DFT results

crystal & symmetry & system & theory & remark & result & expt. \\
\hline
B2 N1 Sb1 & I$\bar{4}$2d & - & r2SCAN & doubtful & c-axis phonon thermal conductivity κ$_{ph}$ at room temperature 21.67 W/m·K & - \\
WN & Pnma & - & r2SCAN & - & density 16.18 g/cm^3; mean NN distance 2.172 Å; cell length a 5.719 Å; length of lattice vector b 2.846 Å; c-axis length 4.991 Å; shortest distance between tungsten and a neighbouring atom 2.172 Å & WN (phase not stated): density 15940 kg/m³ \\
C1 Pt1 V2 & R3m & - & HSE06 & - & lowest zone-centre optic mode frequency (negative when imaginary) 119.9 cm-1 & - \\
Te & R-3 & at 1 GPa & PBEsol & without LO-TO splitting & ω$_{max}$(Γ) 128 cm-1 & Te (crystalline tellurium (helical chains), P3121) at ambient pressure: highest zone-centre phonon 144 cm⁻¹ (Raman spectroscopy) \\
As4 Ca1 W1 Zn2 & I$\bar{4}$2m & - & PBEsol & without LO-TO splitting & ω$_{max}$(Γ) 272 cm-1 & - \\
F5 Fr2 Nb1 O1 & I4mm & uniaxial strain ε = -3% along [100] & DD-r²SCANH & - & computed smallest direct gap 9.191 eV & - \\
Ag1 As1 Ba1 O4 & Cmcm & - & PBEsol & without LO-TO splitting & ω$_{max}$(Γ) 788 cm-1 & - \\
Li$_2$ZrCl$_6$ (LZC) & R$\bar{3}$ & - & HSE06+D3 & - & computed smallest direct gap 5.104 eV & - \\
YAlSi & P-6m2 & - & GAM & doubtful: it relaxed to a cell whose proportions differ from the given one's by over 8% & ΔE$_f$ -0.4 eV/atom & - \\
In1 Ti1 & Pmma & - & LDA & - & density of states within about 0.4 eV of the Fermi energy 1.141 states/eV per atom & - \\
Sr2Sc3InO8 & Cm & +2.25% biaxial strain in the (100) plane & PBEsol & without LO-TO splitting & ω$_{max}$(Γ) 619 cm-1 & - \\
BaSi (barium monosilicide) & Cmcm & - & WC & - & computed energy band gap 0.0 eV & - \\
Zr2N2O & I4/mmm & - & OFR2 & doubtful & conduction-band effective mass 0.35 m0 & - \\
Ca1 Ga3 Li1 Ru1 & R3m & under biaxial strain of -0.75% in the (0001) plane & r²SCAN+SOC & - & volume 17 Å³ per atom & - \\
Ni1 Ta3 & P4/mmm & - & EAM (force field) & - & lowest zone-centre optic mode frequency (negative when imaginary) 98.90 cm-1 & - \\
Au3 Ge1 Sr2 & R$\bar{3}$m & - & HSEsol & without LO-TO splitting & ω$_{max}$(Γ) 155 cm-1 & - \\
Ga3 Ge2 Ir1 Mg3 & P$\bar{6}$2m & - & HSE06 & - & ΔE$_f$ -0.3 eV/atom & - \\
La2RhTe & R-3m & - & HSE06 & - & density of states within about 0.2 eV of the Fermi energy 0.579 states/eV per atom; avg. Fermi velocity v$_F$ 4.760 10⁵ m/s & - \\
Ge1 Nb2 Si7 W2 & P4mm & - & PBEsol & - & volume 14 Å³ per atom & - \\
La1 Na1 Se2 & R$\bar{3}$m & - & PET-MAD-S 1.6 (machine-learned potential) & - & volume 28 Å³ per atom & - \\
As3 Fe4 P1 Te4 & P1 & - & MACE-MPA-0 (machine-learned potential) & - & volume 18 Å³ per atom & - \\
As1 Br3 Sr3 & Pm$\bar{3}$m & - & PBEsol & - & computed smallest direct gap 1.362 eV & - \\
Ga1 Mn1 Rh2 & Fm$\bar{3}$m & uniaxial strain ε = -1.5% along [001] & MACE-MPA-0 (machine-learned potential) & - & strain-induced change in total energy 1.476 meV per atom; axial stress under uniaxial loading (tensile positive) -2.324 GPa & - \\
Cr1 Mn1 Nb2 & Fm$\bar{3}$m & - & LDA & without LO-TO splitting & ω$_{max}$(Γ) 271 cm-1 & - \\